FeTaO4 (C2/m) by r²SCAN -> shortest distance from Fe to another atom 1.880 Å
NbTa3Si4 (Pmmm) by LDA (remark: doubtful: it includes the strain energy of another functional's geometry) -> energy of formation -0.31 eV per atom
FePtNi2 (Pmm2) by vdW-DF -> volume 13.1 Å³ per atom
Sn2HfGeAs4 (Cm) by GGA-PBE (remark: doubtful: the gap is so narrow that the bands may be inverted) -> mean electron mass 0.59 electron masses
GeSi2 (P-3m1) by GGA-PBE -> mean electron mass 0.28 electron masses
W2SSe3 (P3m1) by r2SCAN+rVV10 (remark: doubtful: it includes the strain energy of another functional's geometry) -> energy of formation -0.68 eV per atom
RuRhCo (Imm2) by r²SCAN -> density of states within about 0.2 eV of the Fermi level 1.188 states/eV per atom, mean Fermi velocity 3.261 10⁵ m/s, spin polarisation near the Fermi level -10.98 %, largest spin moment on one atom 1.835 μB
Cs2SrV4O12 (P4/mmm) by LDA+U -> calculated smallest direct gap 2.617 eV
Sr4Fe4O11 (Cmmm), -1% uniaxial strain parallel to [001] by GGA-PBEsol -> density of states within about 0.4 eV of the Fermi level 0.389 states/eV per atom, spin polarisation near the Fermi level -31.14 %, largest spin moment on one atom 2.751 μB, energy relative to the unstrained cell 0.881 meV/atom, uniaxial stress, positive in tension -2.403 GPa [observed: unstrained Sr4Fe4O11 (orthorhombic oxygen-vacancy-ordered perovskite, Cmmm): ordered moment = 3.55 μB (powder, for Fe, neutron diffraction)]
In4TeSeS2 (P3m1) by r2SCAN+D4 -> mean electron mass 0.11 electron masses
PdNi3Sn2Si2 (Pm), (001)-plane biaxial strain: -1.5%, cell clamped out of plane by WC -> calculated band gap 0.00 eV
MnFe2Pd3Ni6 (Pmm2), +2.4% biaxial strain in the (001) plane, other dimensions held by GGA-PBEsol -> net moment 1.21 μB per atom
La3Ti2N3O4 (I-4m2) by GGA-PBEsol -> calculated smallest direct gap 0.930 eV
boron nitride (P-6m2) by r2SCAN+rVV10 (remark: doubtful: it includes the strain energy of another functional's geometry) -> energy of formation -1.45 eV per atom [observed: BN (phase not stated): formation enthalpy = -254.4 kJ/mol (298 K)]
HfTa2Nb2C5 (Imm2), (001) biaxial strain, ε = +2% by GGA-PBE -> lattice constant a 3.256 Å, lattice constant b 4.590 Å, lattice constant c 15.78 Å, density 11.07 g/cm³, mean distance to the nearest neighbour 2.257 Å, shortest distance from Hf to its first shell of neighbours 2.295 Å
WMoS3Se, sheet, +1.6% uniaxial strain in its plane, at right angles to a shortest lattice vector, other dimensions held by PBE0@PBE (remark: doubtful) -> ionization potential 6.43 eV
1T-tantalum(IV) sulfide (P-3m1) by LDA (remark: without LO-TO splitting) -> top optical phonon 382 cm⁻¹ [observed: TaS2 (2H, P63/mmc): highest zone-centre phonon = 400 cm⁻¹ (Raman spectroscopy)]
cubic CsPbF3 (Pm-3m), -1% biaxial strain in the (001) plane by GGA-PBE -> volume 23.1 Å³ per atom [observed: unstrained CsPbF3 (Pm-3m): volume = 22.12 Å³/atom (diffraction)]
Sn2SbAuS5 (P3m1) by GGA-PBEsol -> calculated band gap 0.00 eV
cotunnite-type barium iodide, (001) biaxial strain, ε = +3% by GGA-PBE -> calculated band gap 3.56 eV
Ge3Si5 (Amm2), (100) biaxial strain, ε = +2% by HSE06@PBE -> calculated band gap 0.78 eV
Y3Ni3Sb4 (I-43d) by GGA-PBE -> lattice constant a 9.487 Å
AlInGa2S6 (R3) by GW (G0W0@PBEsol) -> calculated band gap 1.95 eV
In2AsP (P-4m2), (001) biaxial strain, ε = +2.4% by LDA -> lowest optical phonon at the zone centre (negative if imaginary) 59.87 cm⁻¹